Simulation summary

Compound & Symmetry & Case & Theory & Remark & Result & lab value \\
\hline
Mo$_2$IrRu$_5$Al$_4$ & I4/mmm, No. 139 & - & r2SCAN & - & ΔE$_f$ -0.59 eV per atom & - \\
ordered SrRu$_2$Si$_{1.5}$Ge$_{0.5}$ & Amm2, No. 38 & under 10 GPa & HSE06 & - & calculated E$_g$ 0.00 eV & - \\
ICl$_3$ & P$\bar{1}$, No. 2 & under 2 GPa & rVV10 & - & calculated E$_g$ 1.11 eV & - \\
MgCoGe & P4/nmm, No. 129 & - & PBEsol & - & density of states within about 0.2 eV of the Fermi energy 0.600 states/eV per atom & - \\
Mo$_2$PtB$_2$ & Immm, No. 71 & - & r2SCAN & - & average volume per atom 11.5 Å3/atom & - \\
CdGa$_2$O$_4$ & P$\bar{4}$2m, No. 111 & biaxially strained by +2.4% in the (001) plane & r2SCAN0 & - & calculated minimum direct band gap 4.088 eV & unstrained CdGa2O4 (Fd-3m): band gap 3.5 eV (powder, diffuse reflectance) \\
RhNiCu6 & P4/mmm & - & LDA & - & density of states within about 0.2 eV of the Fermi energy 0.733 states/eV per atom & - \\
InTl2 & I4/mmm & - & rMS-RPBEl & - & average volume per atom 28.9 Å3/atom & - \\
Ti$_3$Ir$_2$In$_3$ & P$\bar{6}$2m, No. 189 & - & SevenNet-l3i5 (machine-learned potential) & - & ΔE$_f$ -0.49 eV per atom & - \\
Sc2NiZn & Amm2 & on the lattice of Y2NiZn & HSE06 & - & lowest q = 0 optical phonon frequency ν$_{opt}$ (minus sign if imaginary) 31.03 1/cm & - \\
CoGe2 & Cmce & +5.4% shear strain between [001] and [100] & r2SCAN & - & mean nearest-neighbour distance 2.414 Å; minimum first-shell distance around Ge 2.405 Å; distance from germanium to the furthest atom in its first coordination sphere 2.987 Å & - \\
LaMg & Cmcm, No. 63 & - & HSE06 & doubtful: it relaxed to a cell whose proportions differ from the given one's by over 8% & density of states within about 0.2 eV of the Fermi energy 0.947 states/eV per atom; average v$_F$ 3.190 10⁵ m/s & - \\
TiV$_4$W & F$\bar{4}$3m, No. 216 & (001) biaxial strain, ε$_∥$ = +2%, ε$_⊥$ = 0 & HSE06 & - & calculated E$_g$ 0.00 eV & - \\
Mn$_3$Pb & P6$_3$/mmc, No. 194 & - & r2SCAN & - & lowest q = 0 optical phonon frequency ν$_{opt}$ (minus sign if imaginary) 68.56 1/cm & - \\
HfPdNi$_2$Ge$_2$ & P4mm, No. 99 & biaxially strained by +3% in the (001) plane & r2SCAN & - & ρ(300 K) 69.0 μΩ-cm & - \\
ordered Cs$_{1.5}$Rb$_{0.5}$Te & P$\bar{4}$m2, No. 115 & under 0.5 GPa & mBEEF & - & average volume per atom 56.9 Å3/atom & - \\
ordered K$_{0.5}$Li$_{0.5}$InSe$_2$ & I$\bar{4}$, No. 82 & - & r2SCAN & without LO-TO splitting & maximum zone-center phonon frequency (no LO-TO splitting) 219 1/cm & - \\
InGa$_2$Al$_3$P$_6$ & P$\bar{4}$m2, No. 115 & under 1.5 GPa & PET-OMAD-S (machine-learned potential) & - & lattice thermal conductivity at 300 K, averaged over x, y and z 26.72 W/mK; in-plane (⊥ c) lattice thermal conductivity at 300 K 31.02 W/mK; lattice thermal conductivity in the c direction at 300 K 18.11 W/mK; average κ$_L$ at 300 K (isotopically pure) 27.00 W/mK & - \\
BaAu$_2$SnS$_2$Se$_2$ & C2, No. 5 & - & HSE06 & - & calculated E$_g$ 1.78 eV & - \\
ordered Cs$_{0.5}$K$_{0.5}$RbTe & P$\bar{3}$m1, No. 164 & - & PBEsol & - & effective mass of electrons 0.22 m_0 & - \\
BaPt$_2$Au$_3$ & Cmmm, No. 65 & - & PET-OMat-S (machine-learned potential) & - & Voigt–Reuss–Hill shear modulus 40.34 GPa; VRH-averaged elastic modulus E 107.2 GPa; maximum zone-centre vibrational frequency of the computational cell 170.5 1/cm; alloy formation enthalpy from the P6/mmm parent compounds BaPt$_5$ and BaAu$_5$ -37.70 meV atom⁻¹; Poisson's ratio from the Hill-averaged bulk and shear moduli 0.328; polycrystalline longitudinal sound velocity 3.311 km/s & - \\
Sr$_2$RuAlO$_6$ & Fm$\bar{3}$m, No. 225 & biaxially strained by +1.5% in the (001) plane & HSE06 & not the ground state & average volume per atom 11.5 Å3/atom & - \\
RbAgC2 & P4/mmm & - & DD-r2SCANH & - & calculated E$_g$ 4.83 eV & - \\
SrZrO$_3$ & R$\bar{3}$c, No. 167 & - & HSE06 & - & calculated E$_g$ 5.28 eV & - \\
LaInO$_3$ & P6$_3$/mmc, No. 194 & - & optB88-vdW & - & calculated E$_g$ 2.23 eV & - \\
Mg$_3$TaIr$_4$ & P4/mmm, No. 123 & - & SevenNet-0 (machine-learned potential) & - & C$_{44}$ 51.01 GPa; Poisson's ratio from the Hill-averaged bulk and shear moduli 0.401; polycrystalline longitudinal sound velocity 3.970 km/s; polycrystalline shear wave velocity 1.613 km/s; Debye characteristic temperature from elastic data 216.6 K & - \\
Ba$_2$IrO$_6$ & Fm$\bar{3}$m, No. 225 & - & MACE-MPA-0 (machine-learned potential) & - & lowest q = 0 optical phonon frequency ν$_{opt}$ (minus sign if imaginary) -68.59 1/cm & - \\
ZrNbCGe & P$\bar{3}$m1, No. 164 & - & PET-MAD-S 1.6 (machine-learned potential) & without LO-TO splitting & maximum zone-center phonon frequency (no LO-TO splitting) 570 1/cm & - \\
PdNi$_2$AgSn$_2$ & Cmmm, No. 65 & - & HSE12s & - & calculated E$_g$ 0.00 eV & - \\
Ba$_2$Pb$_2$As$_2$O & I4/mmm, No. 139 & - & SOGGA & - & average volume per atom 27.9 Å3/atom & - \\
hexagonal Ti3AgN2 & No. 194 & - & MS2 & - & calculated E$_g$ 0.00 eV & - \\
Ta$_5$Mo$_3$ & Pmm2, No. 25 & - & r2SCAN & - & calculated E$_g$ 0.00 eV & - \\